Calculated properties

With CHGNet 0.3.0 (machine-learned potential), we obtain for MnFePt2Ni4 (space group Pmm2) (-0.8% biaxial strain in the (001) plane) a mean atomic volume of 12 Å³/atom. Calculations on 3R-TaSe2 (space group R3m) (at 2 GPa) with r2SCAN+D3(BJ) yield a mean atomic volume of 21 Å³/atom. As measured, TaSe2 (P63/mmc) at ambient pressure has a volume of 21.58 Å³/atom (diffraction). Calculations on YSn2 (space group I41/amd) with r2SCAN yield a mean atomic volume of 29 Å³/atom. Calculations on Heusler Co2MnGa (+1.2% biaxial strain in the (001) plane) with PBEsol yield a mean atomic volume of 11 Å³/atom.